DFT results

DFT (PBEsol) gives ordered Cd0.5Hg0.5BeS2 (space group P3m1) (remark: without LO-TO splitting) a top zone-centre optical mode of 614 cm-1.
CHGNet 0.3.0 (machine-learned potential) gives a nanosheet of WSSe (remark: without LO-TO splitting) a top zone-centre optical mode of 392 cm-1.
EAM (force field) gives Fe4Co3Ni (space group Pmm2) (remark: without LO-TO splitting) a top zone-centre optical mode of 296 cm-1.
r2SCAN meta-GGA predicts that CoAgAl2 (space group P4/mmm) (remark: without LO-TO splitting) has a top zone-centre optical mode of 363 cm-1.
SevenNet-0 (machine-learned potential) gives Ti2NbN3 (space group P-3m1) (remark: without LO-TO splitting) a top zone-centre optical mode of 583 cm-1.
DFT (PBE) gives Li2MgSn (space group Fm-3m) (remark: without LO-TO splitting) a top zone-centre optical mode of 329 cm-1.
DFT (PBEsol) predicts that a nanosheet of zirconium chloronitride (remark: without LO-TO splitting) has a top zone-centre optical mode of 654 cm-1.
DFT (PBEsol) predicts that Sr3V2O8 (space group R-3m) (+2.4% uniaxial strain along [0001], other dimensions held) (remark: without LO-TO splitting) has a top zone-centre optical mode of 866 cm-1.
r2SCAN+rVV10 predicts that Ga2CCl2 (space group P-3m1) (remark: without LO-TO splitting) has a top zone-centre optical mode of 546 cm-1.
MACE-MPA-0 (machine-learned potential) gives BaMgOS (space group Cmcm) (remark: without LO-TO splitting) a top zone-centre optical mode of 628 cm-1.
DFT (PBE) predicts that ordered In0.25Ga0.25Sc0.5N (space group P-42m) (remark: without LO-TO splitting) has a top zone-centre optical mode of 620 cm-1.
r2SCAN meta-GGA gives Ca2Sc2CAs2 (space group P-6m2) (+2.4% uniaxial strain along [0001]) (remark: without LO-TO splitting) a top zone-centre optical mode of 391 cm-1.
r2SCAN+D3(BJ) predicts that gray elemental selenium (+3% biaxial strain in (0001), no Poisson relaxation) (remark: without LO-TO splitting) has a top zone-centre optical mode of 243 cm-1. Experimentally, unstrained Se (trigonal, P3121) has a highest zone-centre phonon of 29.5 meV (A1 mode, Raman).
PET-MAD-S 1.6 (machine-learned potential) predicts that half-Heusler MgCuSb (biaxial ε_∥ = +0.75%, (001) plane) (remark: without LO-TO splitting) has a top zone-centre optical mode of 214 cm-1.
SevenNet-0 (machine-learned potential) gives Ca2TiNbO6 (space group P4/mmm) (remark: without LO-TO splitting) a top zone-centre optical mode of 632 cm-1.
PET-OMat-S (machine-learned potential) gives Sr3Nb2S7 (space group C2/m) (remark: without LO-TO splitting) a top zone-centre optical mode of 388 cm-1.
DFT (PBEsol) gives tetragonal hafnium dioxide (+1.6% strain along the [100] axis, no transverse cell relaxation) (remark: without LO-TO splitting) a top zone-centre optical mode of 649 cm-1. As measured, unstrained HfO2 (P21/c) has a highest zone-centre phonon of 773 cm⁻¹ (Raman scattering).
PET-OMat-S (machine-learned potential) predicts that InAuAlAs3 (space group Cm) (remark: without LO-TO splitting) has a top zone-centre optical mode of 317 cm-1.
PET-MAD-S 1.6 (machine-learned potential) predicts that niobium disilicide (space group I4/mmm) (cell parameters taken from WSi2) (remark: without LO-TO splitting) has a top zone-centre optical mode of 406 cm-1.
MS2 gives rocksalt ytterbium(II) telluride (remark: without LO-TO splitting) a top zone-centre optical mode of 109 cm-1. As measured, it has a zone-centre TO phonon of 98 cm⁻¹ (IR).
DFT (PBEsol) predicts that Rb4SnS4 (space group P-43m) (remark: without LO-TO splitting) has a top zone-centre optical mode of 325 cm-1.
r2SCAN meta-GGA predicts that ScLuAl2O6 (space group I-42m) (remark: without LO-TO splitting) has a top zone-centre optical mode of 846 cm-1.
DFT (PBEsol) predicts that AgCuPdAl (space group F-43m) (remark: without LO-TO splitting) has a top zone-centre optical mode of 258 cm-1.
DFT-LDA gives Ti2AgIn (space group P4mm) (under uniaxial strain of -1% in the [100] direction) (remark: without LO-TO splitting) a top zone-centre optical mode of 272 cm-1.